DFT results

Compound & Space group & System & experiment & Functional & Remark & Result \\
\hline
Rh3Cu & I4/mmm & - & - & r²SCAN+SOC & - & DOS within ~0.4 eV of EF 1.149 states/eV per atom \\
ScV2 & I4/mmm & (1 0 1) surface plane, thickness t = 9.0 Å & - & LDA & - & DOS within ~0.2 eV of EF 1.199 states/eV per atom \\
In2SnSe & I-42d & (1 1 0) surface plane, thickness t = 9.0 Å & - & GGA-PBEsol & - & calculated band gap 0.63 eV \\
CaSiN2 & Pna21 & arsenic dopant on a nitrogen site (As_N) (site 2 of 2), 1 of 16 replaced & undoped CaSiN2 (Pbca): optical gap 4.5 eV (at an unstated temperature, by diffuse reflectance) & TASK & - & calculated largest spacing between adjacent energy levels near the Fermi level 3.954 eV; calculated HOMO-LUMO gap 3.954 eV \\
La2ZnCrO6 & R-3 & (11-20) surface plane, thickness t = 5.5 Å & - & HSE & - & net magnetization 0.20 μB per atom \\
Au3In5Sb & Imm2 & (0 1 0) surface plane, thickness t = 13.9 Å & - & WC & doubtful: it includes the strain energy of another functional's geometry & γ_surf 0.70 J/m² \\
ordered GeS1.5Se0.5 & Cm & arsenic dopant on a selenium site (As_Se), 1 of 6 replaced & - & PBEsol+D3(BJ) & doubtful: it includes the strain energy of another functional's geometry & substitution energy E_sub 1.36 eV \\
La6P5S & C2/m & (010) surface, 6.3 Å film & - & HSE03 & - & calculated band gap 0.00 eV \\
Sr2CaAl7 & P-4m2 & - & - & HSE & - & calculated band gap 0.00 eV \\
MgRuCoGe & F-43m & (1 1 0) surface plane, thickness t = 18.8 Å & - & GGA-PBEsol & - & γ_surf 1.76 J/m² \\
ZrWMoS6 & Cm & sheet, 2 layers & - & LDA & - & ionization potential 6.32 eV \\
MnFe2Ni3 & P4/nmm & (100) surface, 5.2 Å film & - & HSE & - & work function Φ 4.44 eV \\
Ca2MgAu & P4/mmm & (1 1 0) surface plane, thickness t = 10.2 Å & - & r²SCAN & - & mean NN distance 3.088 Å; geometric slab thickness excluding atomic radii 7.819 Å; shortest nearest-neighbor distance 2.962 Å \\
Y2C & Fd-3m & (0 0 1) surface plane, thickness t = 5.1 Å & - & MS0 & doubtful: it includes the strain energy of another functional's geometry & γ_surf 0.87 J/m² \\
CaIn2O4 & Cmcm & - & CaIn2O4 (orthorhombic, Pnma): band gap 3.88 eV (powder, diffuse reflectance) & HSE & - & calculated largest spacing between adjacent energy levels near the Fermi level 3.215 eV; calculated HOMO-LUMO gap 3.215 eV \\
Co2GaGe & Fm-3m & - & - & GGA-PBEsol & - & length of lattice vector a 5.715 Å; ρ 9.261 g/cm³; mean NN distance 2.475 Å; shortest nearest-neighbor distance 2.475 Å \\
Cd3Hg3Zn2Se8 & Cmm2 & - & - & evGW0@r²SCAN & - & calculated largest spacing between adjacent energy levels near the Fermi level 0.637 eV; calculated HOMO-LUMO gap 0.637 eV \\
CsMnO6At & P312 & neutral interstitial copper atom (Cu_i), relative to the pure elements, supercell of 27 atoms & - & GGA-PBEsol & - & energy of formation 1.98 eV \\
MgHg3SeTe3 & Pmm2 & - & - & MACE-MPA-0 (machine-learned potential) & - & Debye temperature derived from elastic moduli 150.6 K \\
Co2PtCu2 & Immm & (1 1 0) surface plane, thickness t = 4.2 Å & - & r²SCAN & - & net magnetization 0.83 μB per atom \\
Pb7Bi4Se13 & P-1 & neutral selenium-on-bismuth antisite defect (Se_Bi) (site 1 of 2), relative to the pure elements, supercell of 48 atoms & - & r²SCAN+rVV10 & doubtful: it includes the strain energy of another functional's geometry & energy of formation 1.98 eV \\
Ti2Nb2C3N & R-3m & - & - & vdW-DF3-opt2 & - & DOS within ~0.2 eV of EF 0.344 states/eV per atom \\
HfTiZr2O2 & Pm & - & - & BEEF-vdW & - & calculated band gap 0.00 eV \\
AuGeP2 & I-42d & - & - & r²SCAN & - & length of lattice vector a 5.567 Å; unit-cell parameter c 10.70 Å \\
Cs2RuO2Cl4 & I4/mmm & - & - & MS-PBEl & - & hole eff. mass (directional harmonic avg.) 4.320 m₀ \\
Sn5S6 & C2/m & (010) surface, 16.9 Å film & - & MACE-MPA-0 (machine-learned potential) & - & γ_surf 0.42 J/m² \\
Sc3As2Te & C2/m & - & - & r²SCAN & - & V/N 22.1 Å³ per atom \\
RbRuF6 & R-3m & (11-20) surface plane, thickness t = 11.7 Å & - & GGA-PBEsol & - & maximum site-projected spin moment 1.721 Bohr magnetons \\
Ca2Ni2OF11 & P1 & close pair & - & GGA-PBEsol & doubtful: the cell isn't fully relaxed & total spin moment ms of the cell 2 Bohr magnetons; maximum site-projected spin moment 0.752 Bohr magnetons; pair interaction energy (negative = attractive) -0.031 eV \\
full-Heusler TiRu2Si & - & - & band gap 0.24 eV (polycrystal) & HSE & - & calculated band gap 0.73 eV \\
Rb2Cu2TiS4 & P42/mcm & zirconium dopant on a titanium site (Zr_Ti), 1 of 4 replaced & - & PET-OMat-S (machine-learned potential) & - & substitution energy E_sub -0.05 eV \\
Ti2Pt2Pd & P4/mbm & (1 0 0) surface plane, thickness t = 14.6 Å & - & MACE-MPA-0 (machine-learned potential) & - & γ_surf 1.78 J/m² \\